Computed values

* SrGe2I6 in #12, ultrathin sheet, layer number N = 1: HSE06 hybrid DFT ionization potential (IP) 6.61 eV
* Zr2N2O in #12, (100) surface plane, film thickness 15.6 Å: r2SCAN meta-GGA ionization potential (IP) 3.89 eV
* Sb2Se3 in P21/m, (010) surface, 6.0 Å film: DFT (PBEsol) ionization potential (IP) 5.64 eV [experiment: Sb2Se3 (orthorhombic, Pbnm setting, Pnma): ionisation energy 5.13 eV ((100) face, XPS valence band edge and secondary electron cut-off)]
* SrPtO3 in #63, (110) surface plane, film thickness 12.2 Å: DFT (PBEsol) ionization potential (IP) 4.39 eV